Calculated properties

Q: What does DFT (PBE) give for PbSnTe$_{2}$ (Pmma, No. 51) (biaxially strained by +1% in the (001) plane, cell otherwise fixed)?
A: The calculated band-gap energy is 0.00 eV.

Q: What does DFT (PBE) give for rutile nickelous fluoride (P4$_{2}$/mnm, No. 136)?
A: The mean atomic volume is 11.6 Å3/atom.
In the lab, it shows a volume of 11.11 Å³/atom (diffraction).

Task: estimate the PBE+D3(BJ) result for WMoS$_{2}$Se$_{2}$ (Cm, No. 8) (under uniaxial strain of +1.2% in the [001] direction) (remark: doubtful).
Answer: electron band mass 0.62 m0

Q: What does TPSS give for IrInBi (F$\bar{4}$3m, No. 216)?
A: The mean atomic volume is 23.4 Å3/atom.